Q: What does PET-OMat-S (machine-learned potential) give for cubic AlP (under biaxial strain of -1% in the (001) plane)?
A: The volume is 20.7 Å³ per atom.

Q: What does GFN1-xTB (tight binding) give for graphite (C) [P6_3/mmc, No. 194]?
A: The volume is 8.5 Å³ per atom.
In the lab, it shows a volume of 8.82 Å³/atom (diffraction).

Task: estimate the PBE result for magnesite (MgCO3).
Answer: volume 9.9 Å³ per atom
In experiments on it, the volume is 9.32 Å³/atom (diffraction).

Q: What does r2SCAN give for rock-salt MgSe (pressure: 3 GPa)?
A: The volume is 19.6 Å³ per atom.

Q: What does PBEsol give for CaAl2Si2-type BaCd2As2 [P-3m1, No. 164]?
A: The volume is 26.7 Å³ per atom.

Task: estimate the LAK result for Ta [Im-3m].
Answer: volume 19.0 Å³ per atom
In the lab, it shows a volume of 18.01 Å³/atom (diffraction).

Task: estimate the MACE-MPA-0 (machine-learned potential) result for B11 TiAg [P4/nmm] (+3% biaxial strain in the (001) plane).
Answer: volume 17.8 Å³ per atom
Measurements on unstrained TiAg (P4/mmm) find a volume of 17.17 Å³/atom (diffraction).

Q: What does optB88-vdW give for Au2 Ba1 [P6/mmm, No. 191]?
A: The volume is 28.4 Å³ per atom.
Experimentally, it has a volume of 27.44 Å³/atom (diffraction).

Task: estimate the PBEsol result for half-Heusler TiNiSn [F-43m, No. 216].
Answer: volume 16.9 Å³ per atom
Experiment gives TiNiSn (F-43m) a volume of 17.47 Å³/atom (diffraction).

Task: estimate the r2SCAN result for Al3 Rh1 [Pm-3m, No. 221].
Answer: volume 14.2 Å³ per atom

Task: estimate the PBEsol result for rock-salt SrS [Fm-3m, No. 225] (under biaxial strain of +1.5% in the (111) plane).
Answer: volume 27.0 Å³ per atom
Experimentally, unstrained SrS (Fm-3m) has a volume of 27.14 Å³/atom (diffraction).

Q: What does r2SCAN give for zinc-blende SiC (pressure: 15 GPa)?
A: The volume is 9.8 Å³ per atom.
When SiC (F-43m) at ambient pressure is measured, the volume is 10.35 Å³/atom (diffraction).